How well do first-principles methods describe Mg2Ga (P-62c)?

### Lattice constant a
| source | value | notes |
|---|---|---|
| PBEsol | 7.662 Å | calculated |
| r²SCAN | 7.645 Å | calculated |
| lab | 7.861 Å | hexagonal |
| lab | 7.87 Å | hexagonal |

### Volume
| source | value | notes |
|---|---|---|
| r²SCAN | 19.69 Å³/atom | calculated |
| SevenNet-0 (machine-learned potential) | 20.6 Å³/atom | calculated |
| PBE | 20.28 Å³/atom | calculated |
| OFR2 | 19.25 Å³/atom | calculated |
| PBEsol | 19.67 Å³/atom | calculated |
| lab | 20.15 Å³/atom | diffraction |

### Lattice constant c
| source | value | notes |
|---|---|---|
| PBEsol | 6.965 Å | calculated |
| r²SCAN | 6.981 Å | calculated |
| lab | 6.958 Å | hexagonal |
| lab | 6.94 Å | ~C22 |
| lab | 6.95 Å | hexagonal |
| lab | 6.893 Å | hexagonal |

### Formation energy
| source | value | notes |
|---|---|---|
| r²SCAN | -0.152 eV/atom | calculated |
| PBE | -0.137 eV/atom | calculated |
| SevenNet-0 (machine-learned potential) | -0.129 eV/atom | calculated |
| PBEsol | -0.145 eV/atom | calculated |
| lab | -35.1 kJ/mol, or -0.12126 eV/atom | formation enthalpy, referred to solid Mg and solid Ga |

### Density
| source | value | notes |
|---|---|---|
| PBEsol | 3.329 g/cm³ | calculated |
| r²SCAN | 3.33 g/cm³ | calculated |
| PBE | 3.23 g/cm³ | calculated |
| lab | 3.25 g/cm³ | single crystal, X-ray density |

### Melting point
| source | value | notes |
|---|---|---|
| PET-MAD corrected by r2SCAN, by thermodynamic integration | 786 K | calculated |
| lab | 441 °C, or 714 K | - |